First-principles data

1. vysotskite (PdS) (P4₂/m): r²SCAN cell volume per atom 17.4 A^3/atom [measured: volume 17.07 Å³/atom (diffraction)]
2. PbBiO2Cl (Cmcm): r²SCANh cell volume per atom 19.6 A^3/atom [measured: volume 19.49 Å³/atom (diffraction)]
3. Tm₂ZnS₄ (Pnma): MS2 cell volume per atom 22.9 A^3/atom [measured: volume 23.21 Å³/atom (diffraction)]
4. Cs₂HgSn₃Se₈ (P2₁2₁2₁): revPBE (remark: it relaxed far from the starting structure) ΔEf -0.60 eV/atom
5. TbN (Fm-3m): r²SCAN lattice constant a 4.929 angstrom [measured: a = 4.93 Å (powder)]
6. SmPO4 (P21/c): B3LYP (remark: of the electrons alone, at long wavelengths) RI 1.77, n_max − n_min 0.0662
7. Heusler Pd₂ZrAl (Fm3̄m): vdW-DF-cx cell volume per atom 16.4 A^3/atom
8. RbPb2Br5 (I4/mcm): RPBE cell volume per atom 40.3 A^3/atom [measured: volume 32.05 Å³/atom (diffraction)]
9. LaAl (Cmcm): AM05 lattice constant a 9.367 angstrom, unit cell dimension b 7.686 angstrom, lattice parameter c 5.662 angstrom
10. Na₂Zn₃(SeO₃)₄ (C2/c): rVV10 lattice constant a 12.153 angstrom, unit cell dimension b 6.711 angstrom, lattice parameter c 14.902 angstrom, lattice parameter β 90.66 degrees
11. Ca₄GdO(BO₃)₃ (Cm): r²SCAN computed smallest direct gap 4.95 eV
12. beta-SeCl₄: rev-vdW-DF2 computed smallest direct gap 2.79 eV